Crystal & Symmetry & System & Method & Remark & Result & lab value \\
\hline
DyIrSi$_{3}$ & I4mm, No. 107 & - & MACE-MPA-0 (machine-learned potential) & - & mean atomic volume 17 A^3/atom & - \\
Ba2ZrHfO6 & Fm-3m & - & PBEsol & without LO-TO splitting & highest-frequency Γ mode without LO–TO splitting 806 cm-1 & - \\
CdMg$_{2}$O$_{4}$Zn & Cm, No. 8 & +0.5% (001) biaxial strain & MACE-MPA-0+D3(BJ) (machine-learned potential) & - & mean atomic volume 13 A^3/atom & - \\
Ni$_{2}$Ta & P6/mmm, No. 191 & - & LDA & - & mean atomic volume 12 A^3/atom & Ni2Ta (I4/mmm): volume = 13.11 Å³/atom (diffraction) \\
AgAlMo3Nb3 & R3, no. 146 & - & MACE-MPA-0 (machine-learned potential) & - & frequency of the lowest Γ-point optical mode (negative values denote imaginary frequencies) 91.39 cm-1 & - \\
Pd$_{3}$Pt$_{6}$ScY$_{2}$ & C2/m, No. 12 & -0.75% (010) biaxial strain & r²SCAN & without LO-TO splitting & highest-frequency Γ mode without LO–TO splitting 225 cm-1 & - \\
Al$_{2}$PSb & C2/m, No. 12 & lattice fixed to that of Ga$_{2}$PSb & PBEsol & - & mean NN distance 2.623 angstrom; mean distance between the aluminum site and the 3 closest atoms 2.535 angstrom & - \\
RuPt & P4/mmm & on the lattice of FePt & r2SCAN+SOC & - & density of electronic states g(E) within roughly 0.2 eV on either side of the Fermi level 1.260 states/eV per atom & - \\
AgZrRuRh & F-43m & - & r2SCAN-L & - & formation energy -0.2 eV per atom & - \\
CdNaP & P$\bar{6}$m2, No. 187 & - & WC & - & formation energy -0.2 eV per atom & - \\
AlGaYZn$_{2}$ & F222, No. 22 & - & HSE12 & - & calculated band gap E$_{g}$ 0.0 eV & - \\
sphalerite TeZn & - & uniaxially strained by +2.4% along [001], zero transverse strain & HSE06 & - & calculated minimum direct band gap 2.076 eV & unstrained TeZn (F-43m): band gap = 2.3 eV (bulk) \\
SiSn & Imm2, No. 44 & under 1 GPa pressure & LC-ωPBE & - & calculated band gap E$_{g}$ 4.3 eV & - \\
O$_{8}$PbSiSn$_{2}$ & C2/m, No. 12 & - & PET-OMAD-S (machine-learned potential) & - & mean atomic volume 11 A^3/atom & - \\
Al$_{4}$Po$_{2}$Se$_{3}$ & C2/m, No. 12 & - & PBEsol & - & mean atomic volume 23 A^3/atom & - \\
CdSiSr & P6$_{3}$/mmc, No. 194 & - & PET-OMat-S (machine-learned potential) & - & frequency of the lowest Γ-point optical mode (negative values denote imaginary frequencies) 26.70 cm-1 & - \\